We ran DFT (LDA) on the indium gallium aluminum nitride In2GaAl3N6 (P3m1) (remark: doubtful: it includes the strain energy of another functional's geometry) and found that its formation energy from the elements is -0.96 eV per atom.

We ran HSE06@PBE on ordered Sn0.25Ge0.75Se (Pm) (-1% [100] uniaxial strain) and found that its theoretical VBM–CBM gap is 1.05 eV.

When CoAg2GeO4 (P-3m1) (+2% equibiaxial strain in (10-10), other strain components zero) is calculated with PBE+D3(BJ), the ⟨d_NN⟩ is 2.014 Å, the minimum first-shell distance around Co is 1.903 Å and the longest Co bond length in the first coordination shell is 1.917 Å.

We ran DFT-PBE on a two-dimensional (2D) nanosheet of ordered W0.5Mo0.5O3 (both in-plane lattice constants changed by -1.5%) and found that its E_strain is 5.892 meV atom⁻¹ and its mean in-plane stress (σ_xx + σ_yy)/2 (negative in compression) is -3.202 N/m.

When AlNbO4 (Pnc2) (-0.75% biaxial strain in the (100) plane) is calculated with MACE-MPA-0 (machine-learned potential), the average volume per atom is 10.4 Å3/atom.

We ran DFT-PBEsol on intermetallic CeCuBi (F-43m) (constrained to the CePdBi lattice) and found that its net spin moment is 0.19 μB per atom.

When the scandium niobium oxide ScNbO4 (P-4m2) (pressurized to 12 GPa) is calculated with DFT-PBEsol, the a-axis lattice constant is 3.432 Å, the unit-cell edge length c is 5.009 Å, the density is 5.682 g/cm^3, the ⟨d_NN⟩ is 1.993 Å, the minimum first-shell distance around Nb is 1.963 Å and the longest Nb bond length in the first coordination shell is 1.963 Å.

We ran optB88-vdW on ordered NiSi0.25Ge0.75 (Pm) (biaxially strained by +2.4% in the (010) plane) and found that its theoretical VBM–CBM gap is 0.00 eV.

When LiNbO3-type ZnGeO3 is calculated with DFT-PBE, the electron effective mass m* is 0.23 m0.

We ran DFT-PBE on ordered CdSe0.5Te0.5 (R3m) and found that its wavenumber of the lowest-lying optical phonon at the Brillouin zone centre (negative if imaginary) is 31.72 1/cm.

When W3GeSi5 (Cm) (+2.4% biaxial strain in the (001) plane) is calculated with DFT-PBEsol, the a-axis lattice constant is 8.715 Å, the lattice constant b is 3.298 Å, the unit-cell edge length c is 9.605 Å, the density is 9.983 g/cm^3, the ⟨d_NN⟩ is 2.621 Å and the minimum first-shell distance around Si is 2.604 Å.

We ran vdW-DF-C09 on intermetallic Ti2RuCu (P4/mmm) and found that its DOS near E_F (about ±0.2 eV) is 0.951 states/eV per atom and its mean Fermi speed is 2.666 10⁵ m/s.

We ran vdW-DF on LiRhIn2 (Fm-3m) and found that its DOS near E_F (about ±0.2 eV) is 0.460 states/eV per atom, its mean Fermi speed is 7.742 10⁵ m/s, its isotropic shear modulus μ (Hill approximation) is 28.27 GPa, its Hill-averaged Young's modulus is 75.00 GPa, its second-order elastic constant C11 is 88.11 GPa and its second-order elastic constant C12 is 64.00 GPa.

When the sodium potassium telluride Na2KTe3 (P-62m) is calculated with SevenNet-l3i5 (machine-learned potential) (remark: without LO-TO splitting), the maximum zone-center phonon frequency (no LO-TO splitting) is 129 1/cm.

We ran MACE-MPA-0 (machine-learned potential) on TaTi2C3 (Immm) (+4.5% shear strain between [001] and [100]) and found that its E_strain is 16.91 meV atom⁻¹ and its shearing stress is 11.52 GPa.

We ran GFN1-xTB (tight binding) on Ge11C (Cm) and found that its average volume per atom is 22.3 Å3/atom.

When θ-Al2O3 (biaxially strained by +1% in the (001) plane) is calculated with DFT-PBE, the longest O bond length in the first coordination shell is 2.037 Å and the out-of-plane strain ε_⊥ for the (001) orientation is -0.472 %.

We ran PBE+U on the calcium manganese molybdenum oxide Ca2MnMoO6 (R-3m) and found that its net spin moment is 0.00 μB per atom.

We ran MS2 on the bismuth ruthenium iron oxide BiRuFe2O6 (R3) and found that its DOS near E_F (about ±0.2 eV) is 0.765 states/eV per atom, its spin polarisation in the vicinity of the Fermi level is -11.57 % and its largest single-site spin moment (m_max) is 2.408 Bohr magnetons.

We ran DFT (LDA) on HfSSe (P6_3mc) and found that its average volume per atom is 22.3 Å3/atom.

We ran PBE+D3 on beta-Ge3N4 (P6_3/m) and found that its average volume per atom is 12.7 Å3/atom.

When the iron selenide FeSe (P4/nmm) is calculated with r2SCAN+rVV10 (remark: not the ground state; doubtful), the average volume per atom is 18.1 Å3/atom. Experiment gives it a volume of 19.66 Å³/atom (295 K, diffraction).

When the tin copper oxide SnCuO2 (P4mm) is calculated with rVV10, the average volume per atom is 16.2 Å3/atom.

We ran DFT-PBEsol on the strontium titanium tin oxide Sr2TiSnO6 (I4/m) (+1.6% [001] uniaxial strain) and found that its a-axis lattice constant is 5.558 Å, its unit-cell edge length c is 8.158 Å, its density is 5.769 g/cm^3, its ⟨d_NN⟩ is 2.096 Å, its minimum first-shell distance around Sn is 2.048 Å and its longest Sn bond length in the first coordination shell is 2.087 Å.

We ran DFT-PBEsol on the cesium copper bismuth chloride Cs2CuBiCl6 (Fm-3m) (pressurized to 4 GPa) and found that its average volume per atom is 25.5 Å3/atom.

We ran DFT (LDA) on orthorhombic YLaO3 (relaxed from Pnma) (remark: doubtful: it includes the strain energy of another functional's geometry) and found that its E − E(Cm) is -25.33 meV atom⁻¹.

When intermetallic Ru2FeBi (Fm-3m) is calculated with DFT-PBE (remark: doubtful), the DOS near E_F (about ±0.2 eV) is 0.808 states/eV per atom and the mean Fermi speed is 2.232 10⁵ m/s.

We ran DFT-PBE on Nb4CN3 (P3m1) (-0.75% biaxial strain in the (0001) plane) and found that its out-of-plane strain ε_⊥ for the (0001) orientation is 0.609 %.

When AuBe5-type Ni5Zr (F-43m) (biaxially strained by +1.2% in the (111) plane) is calculated with DFT-PBE, the a-axis lattice constant is 6.737 Å, the density is 8.359 g/cm^3, the ⟨d_NN⟩ is 2.488 Å, the minimum first-shell distance around Ni is 2.348 Å, the longest Ni bond length in the first coordination shell is 2.930 Å and the out-of-plane strain ε_⊥ for the (111) orientation is -0.922 %. In the lab, unstrained Ni5Zr (F-43m) shows a = 6.72 Å.

We ran DFT-PBE on MgPbSeTe (R3m) and found that its Debye temperature from elastic constants is 207.3 K.

We ran rev-vdW-DF2 on intermetallic TiNbAl6 (C2/m) (biaxially strained by -1% in the (100) plane) and found that its theoretical VBM–CBM gap is 0.00 eV.

When a sheet of GeMoTe3 is calculated with DFT-r2SCAN (remark: doubtful), the electron affinity χ is 4.99 eV.